Simulation summary

At the DFT-PBE level, ScVC2 in R-3m, no. 166 shows a cell parameter a of 3.069 Å, a c lattice constant of 15.41 Å, a density of 4.752 g/cm³, an avg. NN distance rNN of 2.150 Å, a smallest first-neighbour distance of vanadium of 2.108 Å and a longest V–neighbour distance in the first coordination sphere of 2.108 Å.

According to DFT-PBEsol, HfZr2Ta3N6 in Pmm2, no. 25 (under biaxial strain of -0.5% in the (010) plane) has a computed band gap Eg of 0.00 eV.

According to DFT-PBEsol, RuAl2 in P4/mmm has a V/N of 16.6 Å³/atom.

At the DFT-PBEsol level, matlockite (PbFCl) in P4/nmm, no. 129 (at 4 GPa) (remark: without LO-TO splitting) shows a highest phonon wavenumber at q = 0 (without LO–TO splitting) of 307 cm-1.

According to SevenNet-0 (machine-learned potential), ordered Ga0.75Al0.25P in Pmm2, no. 25 (applied [100]–[010] shear of +2.25%) has a ΔE vs. the undeformed cell of 0.710 meV per atom and a shear stress τ of 0.487 GPa.

According to DFT-PBE, GaAl2As3 in P-3m1, no. 164 has a formation energy of -0.15 eV atom⁻¹.

At the DFT-PBE level, CaMg2Sb2 in P-3m1, no. 164 (uniaxially strained by +2.4% along [1-100]) shows a V/N of 29.2 Å³/atom. When unstrained CaMg2Sb2 (P-3m1) is measured, the volume is 28.51 Å³/atom (diffraction).

According to PET-OMat-S (machine-learned potential), rocksalt SiC has a ΔE (vs. Pmma phase) of 315.8 meV per atom.

At the MEAM (force field) level, face-centered cubic Ti shows an energy with respect to the hexagonal close-packed structure of 48.24 meV per atom.

At the WC level, GeSi5 in I-4m2, no. 119 shows a computed direct gap Eg,dir of 0.501 eV.

According to DFT (LDA), Ni2CuSn in Amm2 has a near-Fermi-level density of states (DOS, window half-width ≈ 0.2 eV) of 0.625 states/eV per atom.

According to DFT-PBEsol, InAlN2 in Cm (-1.5% uniaxial strain along [010]) has a longest Al–neighbour distance in the first coordination sphere of 1.960 Å and an average lateral strain of 0.412 %.

According to DFT-r2SCAN, ordered In0.625Ga0.375Te in C2, no. 5 (applied [100]–[010] shear of +0.75%) has a ΔE vs. the undeformed cell of 0.084 meV per atom and a shear stress τ of 0.115 GPa.

At the DFT-PBE level, Sc3Co2Ga2P4 in P-3m1 shows a V/N of 17.3 Å³/atom.

At the DFT-PBEsol level, CdPb2Te3 in C2, no. 5 shows a density of 7.707 g/cm³, an avg. NN distance rNN of 2.978 Å, a cell parameter a of 7.627 Å, a b-axis lattice constant of 4.697 Å, a c lattice constant of 10.98 Å and an angle between the a and c axes of the conventional cell of 94.65 degrees.

According to DFT-PBE, ordered TiSn0.5Si0.5O4 in Pmmm, no. 47 has a computed band gap Eg of 1.33 eV.

At the RPBE level, Sc3BN4 in Pm, no. 6 (at 6 GPa) shows a hole eff. mass (directional harmonic avg.) of 1.014 m_0.

According to HSE06@PBE, ordered InGa0.5Al0.5O3 in Cm, no. 8 (+1.6% axial strain along [010] at fixed cross-section) has a computed direct gap Eg,dir of 3.134 eV.

According to DFT-PBEsol, Hf2S in P6_3/mmc, no. 194 (under biaxial strain of -2.4% in the (0001) plane) has a near-Fermi-level density of states (DOS, window half-width ≈ 0.2 eV) of 0.470 states/eV per atom, a ΔE vs. the undeformed cell of 17.12 meV per atom and a half-trace of the in-plane stress tensor (compression negative) of -6.032 GPa.

At the DFT-PBEsol level, CoSn in Pm-3m, no. 221 shows a cell parameter a of 3.103 Å, a density of 9.872 g/cm³ and an avg. NN distance rNN of 2.687 Å.

At the DFT-PBE level, spinel CdCr2S4 shows a hole eff. mass (directional harmonic avg.) of 1.689 m_0 and a highest spin moment of any atom of 2.721 μB. Measurements on it find an ordered moment of 3 μB (normal cubic spinel, single crystal, for Cr, 2 K, SQUID magnetometry).

At the DFT-PBEsol level, K4HfCO6 in Imm2, no. 44 (remark: doubtful) shows a hole eff. mass (directional harmonic avg.) of 7.880 m_0.

According to DFT-PBE, CoCu in P-6m2, no. 187 has a V/N of 11.5 Å³/atom.

According to PET-OMAD-S (machine-learned potential), zinc-blende GaSb in F-43m (remark: without LO-TO splitting) has a highest phonon wavenumber at q = 0 (without LO–TO splitting) of 214 cm-1. In the lab, it shows a highest zone-centre phonon of 226 cm⁻¹ (by Raman scattering, on a bulk sample).

At the DFT-PBEsol level, Yb2SnTiO6 in P4/mmm, no. 123 shows a V/N of 11.8 Å³/atom.

According to PET-OMat-S (machine-learned potential), Co6ZrSiGe5 in P6mm, no. 183 has a V/N of 13.1 Å³/atom.

According to DFT-PBEsol, MgGeFe4O8 in F-43m, no. 216 (ferromagnetic configuration) has a formation energy of -1.45 eV atom⁻¹.

At the DFT-PBE level, a sheet of YCl3 shows an electron affinity (EA) of 3.32 eV.

At the PET-MAD-S 1.6 (machine-learned potential) level, vacancy-ordered double perovskite Cs2SnI6 (under biaxial strain of -1.5% in the (001) plane) (remark: without LO-TO splitting) shows a highest phonon wavenumber at q = 0 (without LO–TO splitting) of 160 cm-1.

According to PET-OMat-S (machine-learned potential), PbGe15 in P3m1, no. 156 has a V/N of 25.1 Å³/atom.

At the DFT-PBEsol level, NiO in R-3m, no. 166 shows an elastic stiffness coefficient c44 of 104.5 GPa, a highest spin moment of any atom of 1.263 μB, a νH of 0.345, a longitudinal acoustic velocity (polycrystalline average) of 6.787 km s⁻¹, a S-wave velocity of the polycrystalline material of 3.301 km s⁻¹ and a Debye temperature from elastic constants of 536.0 K. As measured, it has an ordered moment of 2 μB (rhombohedral, for Ni, neutron diffraction), a Poisson's ratio of 0.278 (trigonal, single crystal, 296 K, Hill average from single-crystal constants, ultrasonic pulse), a longitudinal speed of sound of 6.58 km/s (trigonal, single crystal, 296 K, Hill average from single-crystal constants, ultrasonic pulse), a transverse speed of sound of 3.651 km/s (trigonal, single crystal, 296 K, Hill average from single-crystal constants, ultrasonic pulse) and a Debye temperature of 571.8 K (trigonal, single crystal, 300 K, from elastic constants, ultrasonic pulse).

According to DFT-PBEsol, ordered CsNiCl1.5I1.5 in Cm, no. 8 (ferromagnetic configuration) (remark: doubtful: it includes the strain energy of another functional's geometry) has a formation energy of -1.03 eV atom⁻¹.